Simulation summary

r²SCAN predicts that monoclinic Ag2CdSiS2Se2 (C2) has a hole mass (harmonic mean over directions) of 1.019 m_e and a median energy of the optical transitions of 5.481 eV.

PBEsol gives rhombohedral Pb2Cd2S3Se (R3m) a volume of 23.2 Å³ per atom.

r²SCAN+D3(BJ) predicts that hexagonal InS (P6_3/mmc) (at a pressure of 2 GPa) has a hole mass (harmonic mean over directions) of 0.322 m_e.

When CH4N2S (Pnma) at ambient pressure is measured, the volume is 11.27 Å³/atom (diffraction). r²SCAN+D3(BJ) gives thiourea (CH4N2S) (Pnma) (at a pressure of 4 GPa) a volume of 8.7 Å³ per atom.

PBEsol predicts that tetragonal MnCo2Fe9 (P4/mmm) (remark: doubtful) has a formation energy of 0.02 eV per atom.

PBEsol predicts that rhombohedral Sc4PtCu2Ga (R-3m) has an elastic constant C33 of 193.0 GPa, an elastic constant C44 of 42.00 GPa, a Poisson's ratio (Hill average) of 0.317, a longitudinal speed of sound in a polycrystal of 4.912 km/s, a transverse speed of sound in a polycrystal of 2.543 km/s and an elastic Debye temperature of 328.6 K.

WC gives trigonal Ba2Mg6In (P-3m1) a density of states within about 0.2 eV of the Fermi level of 0.620 states/eV per atom.

HSE06 gives rhombohedral AuCuCl6 (R-3) (remark: doubtful) a computed smallest direct gap of 0.724 eV.

GLLB-SC predicts that TeAsI (P21/m) has a computed band gap of 1.43 eV.

PET-MAD-S 1.6+D3(BJ) (machine-learned potential) gives monoclinic Ag2CdSnTeS2Se (Cm) (-1.2% strain applied along the [010] axis) a volume of 26.7 Å³ per atom.

PBEsol predicts that tetragonal ScS4 (P4/mcc) (remark: doubtful) has a density of states within about 0.2 eV of the Fermi level of 0.276 states/eV per atom.

r²SCAN gives Pt2PdNi3 (P3m1) a lattice constant a of 2.691 Å, a lattice constant c of 12.71 Å, a density of 14.01 g/cm³ and a mean distance to the nearest neighbour of 2.544 Å.

rev-vdW-DF2 predicts that trigonal Zr5Se8Te2 (P3m1) has a density of states within about 0.4 eV of the Fermi level of 0.241 states/eV per atom.

LDA gives tetragonal WRh2Al (P4/mmm) (biaxially strained by +1% in the (100) plane) a volume of 13.7 Å³ per atom.

PBEsol gives trigonal Ga2SbP3 (P3m1) a computed band gap of 0.00 eV.

Experimentally, Fe3Si (Fm-3m) has an ordered moment of 2.2 μB (DO3, for Fe, B site). r²SCAN predicts that gupeiite (Fe3Si) has a density of states within about 0.2 eV of the Fermi level of 0.717 states/eV per atom, a mean Fermi velocity of 4.115 10⁵ m/s, a spin polarisation near the Fermi level of -41.99 % and a largest spin moment on one atom of 2.657 μB.

LDA predicts that cubic Li2AuSb (F-43m) has a density of states within about 0.2 eV of the Fermi level of 0.087 states/eV per atom.

PET-MAD-S 1.6 (machine-learned potential) gives rhombohedral Pt3AuSn8 (R-3) a lowest optical phonon at the zone centre (negative if imaginary) of 41.28 cm⁻¹.

Measurements on N2 (Pa-3) find an optical gap of 8.5 eV (film, 6 K, VUV absorption). rev-vdW-DF2 predicts that N (C2221) has a computed smallest direct gap of 7.224 eV.

MS1 predicts that Nb2AlMo (Fm-3m) has a volume of 16.7 Å³ per atom.

LAK predicts that hexagonal Hf3Ni3Ge2Si (P-62m) (biaxially strained by +3.6% in the (10-10) plane) has a density of states within about 0.2 eV of the Fermi level of 0.433 states/eV per atom.

PBEsol gives monoclinic GdYO4 (Cm) (using the LuYO4 cell parameters) a net magnetic moment of 1.17 μB per atom.

LC-ωPBE predicts that cubic Cu2MoO4 (Fd-3m) has a computed band gap of 7.52 eV.

HSE06 gives Zr2Nb3CrN6 (P3m1) (spins alternating (0001) planes) (remark: doubtful: it includes the strain energy of another functional's geometry) an energy relative to the ferromagnetic start of 17.90 meV per Cr atom.